Simulation summary

RPBE gives CdI2-type GeI2 (remark: it relaxed far from the starting structure) an energy of formation of -0.33 eV/atom. In experiments on it, the formation enthalpy is -77.83 kJ/mol (powder, 298 K, solution calorimetry).
RPBE gives RbInS2 (C2/c) a volume of 33.3 Å³/atom. Measurements on RbInS2 (C2/c) find a volume of 29.33 Å³/atom (diffraction).
BEEF-vdW gives L12 Ni3Si a net moment of 0.00 μB/atom.
DFT (r2SCAN) gives SrFe12O19 (P63/mmc) an energy of formation of -1.78 eV/atom.
r2SCAN+rVV10 gives cubic HgTe (#216) a cohesive energy of 1.78 eV per atom. As measured, it has a cohesive energy of 295 kJ/mol (heats of formation).
DFT (r2SCAN) predicts that 2H-MoSe2 (#194) has an elastic constant C44 of 7.8 GPa. Measurements on it find a C44 of 18.8 GPa (single crystal, micro-Brillouin light scattering).
DFT-PBE predicts that L21 Rh2MnSn has a volume of 15.5 Å³/atom. In the lab, it shows a volume of 15.27 Å³/atom (diffraction).
DFT-PBEsol gives wolframite-type ZnWO4 a highest phonon at Γ with LO-TO splitting of 880 cm⁻¹.